FeAl in Pm-3m, +2% uniaxial strain along [110] by DFT (r2SCAN) => electronic density of states near the Fermi level (within about 0.2 eV) 0.933 states/eV per atom, ⟨v_F⟩ 3.003 10⁵ m/s, electron spin polarization in an energy window around E_F -80.77 %, maximum site-projected spin moment 0.909 μ_B, E_strain -0.365 meV atom⁻¹, uniaxial stress σ (positive in tension) 0.849 GPa [expt.: unstrained FeAl (Pm-3m): ordered moment 0 μB (for Fe)]
Sc2InTe in P63/mmc, on the lattice of Sc2InSe by DFT (r2SCAN) => incompressibility 101 GPa
monoclinic C7H8Se in P2_1 by DD-r2SCANH => theoretical smallest direct gap 5.778 eV
hexagonal UPd2Al3 in P6/mmm by DFT (r2SCAN) (remark: not the ground state; doubtful; without LO-TO splitting) => highest phonon wavenumber at q = 0 (without LO–TO splitting) 448 cm-1
tetragonal AgSc4AlSe8 in P-42m, +1.2% uniaxial strain along [100] by OFR2 => orientationally averaged effective hole mass (harmonic average) 1.313 m_0
L12 Fe3Pt in Pm-3m by DFT-PBEsol => theoretical band-gap energy 0.0 eV
orthorhombic Mn2B in Fddd, +1.5% biaxial strain in the (100) plane by DFT (r2SCAN) => mean atomic volume 9 A^3/atom [expt.: unstrained Mn2B (I4/mcm): volume 9.29 Å³/atom (diffraction)]
orthorhombic Cd4SeSPo2 in Fmm2 by hybrid DFT (HSE06) => mean atomic volume 32 A^3/atom
Pb4SbBr5 in C2/m by SevenNet-l3i5 (machine-learned potential) => incompressibility 9 GPa
monoclinic EuC2 in C2/c by DFT (r2SCAN) => theoretical band-gap energy 0.0 eV
rhombohedral Sc4AuAg2Al in R-3m, on the lattice of Sc4AuAg2In by hybrid DFT (HSE06) => electronic density of states near the Fermi level (within about 0.2 eV) 0.571 states/eV per atom, G_H 37.72 GPa, isotropic Young's modulus in the Voigt–Reuss–Hill (VRH) scheme 97.48 GPa, elastic stiffness coefficient c11 138.4 GPa, elastic stiffness coefficient c12 55.28 GPa, elastic stiffness coefficient c13 39.68 GPa
HfAg4Zn in F-43m by DFT (LDA) => electronic density of states near the Fermi level (within about 0.2 eV) 0.299 states/eV per atom